MnGdSi (P4/nmm) by r2SCAN+rVV10 → atomic volume 19.6 A^3/atom
PdNiGe (P4/nmm) by r2SCAN → atomic volume 13.5 A^3/atom
MgCu2Br4 (I-42m) by HSE06 → atomic volume 27.4 A^3/atom
Bi3Au8La (R3m) by r2SCAN → atomic volume 21.9 A^3/atom
Re2NdGe2 (C2/m) by r2SCAN → atomic volume 19.0 A^3/atom
orthorhombic germanium(II) sulfide (Pnma) by r2SCAN+D4 → atomic volume 21.3 A^3/atom [experiment: volume 20.54 Å³/atom (diffraction)]
La2AsI2 (P-3m1) by rev-vdW-DF2 → atomic volume 36.1 A^3/atom
AlBa2 (C2/m) by r2SCAN+rVV10 → atomic volume 47.0 A^3/atom